MnHgSSe in P3m1 by DFT-PBE (remark: doubtful: it includes the strain energy of another functional's geometry) → enthalpy of formation -0.27 eV/atom
MnCo$_4$Ni$_3$ in #115, ε$_{biax}$ = +0.8% in the (100) plane by MEAM (force field) → average volume per atom 11.2 Å³ per atom
Ti$_3$VO$_8$ in #12, +1.5% strain applied along the [010] axis by DFT-r2SCAN → net spin moment 0.08 μB/atom
ZnNiC2O6 in R-3 by DFT-PBEsol → maximum site-projected spin moment 1.610 μ_B
Hf5CuSn3 in P63/mcm, at 2 GPa by DFT-PBEsol → density of states N(E) averaged over approximately E$_F$ ± 0.4 eV 0.693 states/eV per atom
In$_2$Al$_2$P$_3$Sb in #35 by DFT-PBE → enthalpy of formation -0.33 eV/atom
VReS4, ultrathin sheet, at the lattice parameters of MoReS4 by DFT-PBE → calculated band gap E$_g$ 0.85 eV
NbMoS$_4$, two-dimensional (2D) nanosheet, uniaxial ΔL/L$_0$ = +3% along the in-plane direction orthogonal to a shortest lattice vector by PW91 → calculated band gap E$_g$ 0.00 eV
Ba$_2$TiRuO$_6$ in #123 by DFT-PBEsol → density of states N(E) averaged over approximately E$_F$ ± 0.2 eV 0.394 states/eV per atom
Cd$_4$SeTe$_3$ in #25 by SevenNet-0 (machine-learned potential) → average volume per atom 34.7 Å³ per atom
ScTiN2 in Pmmn by PET-MAD-S 1.6 (machine-learned potential) → average volume per atom 10.4 Å³ per atom
RuCo$_2$Cu in #44, -4.5% uniaxial deformation along [010], cell otherwise fixed by DFT-PBEsol → calculated band gap E$_g$ 0.00 eV
Y$_3$Sc$_4$GaN$_8$ in #6 by DFT-PBE → average volume per atom 12.7 Å³ per atom
Sn9Ge3O16 in C222 by DFT-r2SCAN (remark: doubtful) → CBM effective mass 0.53 mₑ
zinc-blende InAs in F-43m, +1.5% biaxial strain in the (110) plane by DFT-r2SCAN (remark: without LO-TO splitting) → maximum zone-center phonon frequency (no LO-TO splitting) 205 cm^-1; vs lab value: unstrained InAs (F-43m): highest zone-centre phonon 215 cm⁻¹ (polycrystal, far-infrared reflectivity)
δ′-Ti$_2$N, ε$_{biax}$ = -1.5% in the (001) plane by DFT-r2SCAN → average volume per atom 12.3 Å³ per atom; vs lab value: unstrained Ti2N (I41/amd): volume 12.58 Å³/atom (diffraction)
K$_2$FeCoSe$_4$ in #5, ε$_{biax}$ = -2.4% in the (001) plane by DFT-PBE → average volume per atom 26.4 Å³ per atom
Nb$_2$MnFe in #123 by PET-OMat-S (machine-learned potential) → K$_0$ 187 GPa
Cu$_2$In$_3$ in #12, at p = 5 GPa by DFT-PBEsol → average volume per atom 17.8 Å³ per atom
Ag$_2$Na$_2$Cl$_3$Br in #25, ε$_{biax}$ = +1.6% in the (001) plane by PBE0@PBE → calculated band gap E$_g$ 4.39 eV
Fe in I4/mmm by DFT (LDA) → density of states N(E) averaged over approximately E$_F$ ± 0.4 eV 1.417 states/eV per atom, maximum site-projected spin moment 1.283 μ_B; vs lab value: Fe (γ (fcc)): ordered moment 0.7 μB (for Fe, precipitates in fcc copper, 1.5-4.6 K, neutron diffraction)
Pb$_3$HfTi$_2$O$_9$ in #65 by DFT-PBEsol → softest optical mode frequency at q = 0 (negative if unstable) -177.0 cm^-1
MgAg$_2$SiS$_4$ in #82, ε$_{biax}$ = +1.5% in the (001) plane by DFT-PBEsol → E$_{strain}$ 1.615 meV atom⁻¹, average in-plane normal stress (+ tensile, − compressive) 0.805 GPa
TaNbO$_5$ in #6, at p = 12 GPa by DFT (LDA) → average volume per atom 11.5 Å³ per atom
Mg$_2$CrSeO$_8$ in #38 by PBE+U → average volume per atom 12.8 Å³ per atom
K4SrSe2F2 in P4/mmm, -1.2% uniaxial strain along [001] by PBE+D3(BJ) → E$_{strain}$ 0.194 meV atom⁻¹, longitudinal stress in uniaxial tension (+) or compression (−) -0.048 GPa
CoPtSi$_2$ in #26, ε$_{biax}$ = +2.25% in the (001) plane by optB88-vdW → density of states N(E) averaged over approximately E$_F$ ± 0.2 eV 0.185 states/eV per atom
ScBiFe$_2$O$_6$ in #146, FM state by MS2 → density of states N(E) averaged over approximately E$_F$ ± 0.2 eV 0.632 states/eV per atom, electron spin polarization in an energy window around E$_F$ -99.27 %, maximum site-projected spin moment 1.046 μ_B
L11 NiCu in #166 by DFT-PBEsol → average volume per atom 10.8 Å³ per atom
HgZnS$_2$ in #160, keeping the CdZnS$_2$ lattice by DFT-PBEsol → shear modulus (VRH average) 21.88 GPa, Young's modulus (Voigt–Reuss–Hill average) 59.52 GPa, c$_{11}$ 100.4 GPa, c$_{12}$ 51.95 GPa, c$_{13}$ 53.21 GPa
B3 ZrC by DFT-PBEsol → relative energy (rocksalt phase = 0) 713.5 meV atom⁻¹
KLaSn$_2$O$_6$ in #123 by SevenNet-l3i5 (machine-learned potential) (remark: without LO-TO splitting) → maximum zone-center phonon frequency (no LO-TO splitting) 686 cm^-1